When zinc blende SiGe is calculated with LDA, the theoretical smallest direct gap is 1.676 eV.
We ran PET-OMat-S (machine-learned potential) on GeSi$_6$C$_7$ (space group R3m, No. 160) and found that its ΔH$_f$ is -0.16 eV atom⁻¹.
When Ge$_3$Si$_5$C$_4$ (space group Pm, No. 6) (ε$_{biax}$ = +2.4% in the (100) plane, all other strains zero) is calculated with r²SCAN, the average DOS within approximately ±0.4 eV of the Fermi level is 0.153 states/eV per atom and the mean in-plane stress (negative in compression) is 5.901 GPa.
When W$_5$GeSi$_9$ (space group Imm2, No. 44) is calculated with PBE (remark: doubtful: it includes the strain energy of another functional's geometry), the ΔH$_f$ is -0.28 eV atom⁻¹.
When Mg4As2Te (space group P-6m2) is calculated with PBEsol+SOC, the theoretical smallest direct gap is 0.785 eV.
When α-tellurium dioxide (space group P4$_1$2$_1$2, No. 92) is calculated with PBEsol (remark: without LO-TO splitting), the highest-frequency Γ mode without LO–TO splitting is 725 cm-1. In the lab, it shows a highest zone-centre phonon of 786 cm⁻¹ (at 85 K, by Raman scattering, on a single crystal).
When K3W4O12 (space group Im-3m) (at 4 GPa) is calculated with LDA, the theoretical bandgap energy is 0.00 eV.
We ran PBE on PbCdTe$_2$ (space group P3m1, No. 156) and found that its theoretical smallest direct gap is 1.274 eV.
When LaTaO4 (space group P-4m2) is calculated with revPBE (remark: doubtful: it includes the strain energy of another functional's geometry), the ΔH$_f$ is -2.67 eV atom⁻¹.
We ran HSE06 on Hf$_4$Se$_7$Te (space group Cm, No. 8) and found that its theoretical bandgap energy is 0.62 eV.
We ran SevenNet-l3i5 (machine-learned potential) on Ga$_4$PAsSb$_2$ (space group Pm, No. 6) (+2.4% uniaxial strain parallel to [100]) and found that its strain energy is 2.378 meV/atom and its uniaxial stress σ (positive in tension) is 1.271 GPa.
We ran optB88-vdW on HfPtSi (space group F-43m) (remark: without LO-TO splitting) and found that its highest-frequency Γ mode without LO–TO splitting is 251 cm-1.
We ran HSE06@PBE on In$_2$SbCl (space group Pmn2$_1$, No. 31) (-1% uniaxial strain parallel to [010]) and found that its theoretical smallest direct gap is 0.933 eV.
We ran PET-OMat-S (machine-learned potential) on Na3GdBr6 (space group R3) and found that its V/N is 32.5 Å³ per atom.
When GaAlNAs (space group Pmm2, No. 25) is calculated with r²SCAN, the average DOS within approximately ±0.4 eV of the Fermi level is 0.106 states/eV per atom.
When CdSnO$_3$ (cadmium metastannate) (space group R32, No. 155) (biaxially strained by +3% in the (0001) plane) is calculated with PBEsol, the mean in-plane stress (negative in compression) is 8.299 GPa.
When NaBiHfTiO$_6$ (space group F$\bar{4}$3m, No. 216) is calculated with PBEsol (remark: doubtful), the m$_h$* (harmonic average over directions) is 1.601 m0.
When VNbC$_2$ (space group R$\bar{3}$m, No. 166) is calculated with PBEsol, the V/N is 9.9 Å³ per atom.
When InGaSb$_2$ (space group Ima2, No. 46) is calculated with LDA, the ΔH$_f$ is -0.11 eV atom⁻¹.
When Co4HfZrSi4 (space group C2/m) (-3% uniaxial strain along [100], other dimensions held) is calculated with PBE, the average DOS within approximately ±0.2 eV of the Fermi level is 0.522 states/eV per atom.
When SnGe$_2$Si$_2$ (space group R3m, No. 160) is calculated with PBEsol, the V/N is 24.1 Å³ per atom.
When SnReS$_2$Se$_2$ (space group P3m1, No. 156) is calculated with PBEsol, the DOS at the Fermi level is 0.503 states/eV per atom.
When Sc$_2$PCl (space group Fmmm, No. 69) is calculated with rSCAN (remark: doubtful: it includes the strain energy of another functional's geometry), the ΔH$_f$ is -1.33 eV atom⁻¹.
We ran PET-OMat-S (machine-learned potential) on PdNiB$_2$ (space group Pmn2$_1$, No. 31) and found that its V/N is 9.4 Å³ per atom.
We ran PET-OMAD-S (machine-learned potential) on V$_4$InC$_3$ (space group P6$_3$/mmc, No. 194) (ε$_{biax}$ = +4.5% in the (0001) plane, all other strains zero) and found that its strain energy is 57.33 meV/atom and its mean in-plane stress (negative in compression) is 17.54 GPa.
When PtAu (space group P$\bar{6}$m2, No. 187) is calculated with PW91, the bulk elastic modulus is 192 GPa.
We ran PBE on Pb$_3$Ti$_2$SnO$_9$ (space group Cm, No. 8) (-3% uniaxial strain parallel to [001]) and found that its V/N is 14.3 Å³ per atom.
We ran PBE on Hg$_4$Zn$_4$S$_7$Se (space group P3m1, No. 156) (remark: without LO-TO splitting) and found that its highest-frequency Γ mode without LO–TO splitting is 313 cm-1.
When Ta$_4$GeC$_3$ (space group P$\bar{4}$3m, No. 215) is calculated with PBE, the ΔH$_f$ is 0.11 eV atom⁻¹.
When Hf$_2$VN$_3$ (space group P2/m, No. 10) (biaxially strained by -1.2% in the (001) plane) is calculated with PBEsol, the V/N is 10.4 Å³ per atom.
When BiSb3Te6 (space group Cm) (+1.2% biaxial strain in the (100) plane) is calculated with PBE+D3(BJ), the lattice parameter a is 19.86 Å, the lattice parameter b is 4.352 Å, the c is 7.546 Å, the crystallographic density D$_x$ is 6.876 g/cm3, the average nearest-neighbor distance is 3.047 Å and the min. Bi–1NN distance is 3.080 Å.
We ran PET-OMat-S+D3(BJ) (machine-learned potential) on GaN$_5$O$_{14}$ (space group I$\bar{4}$, No. 82) (P = 4.5 GPa) and found that its V/N is 10.6 Å³ per atom. In the lab, GaN5O14 (C2) at ambient pressure shows a volume of 12.78 Å³/atom (173 K, diffraction).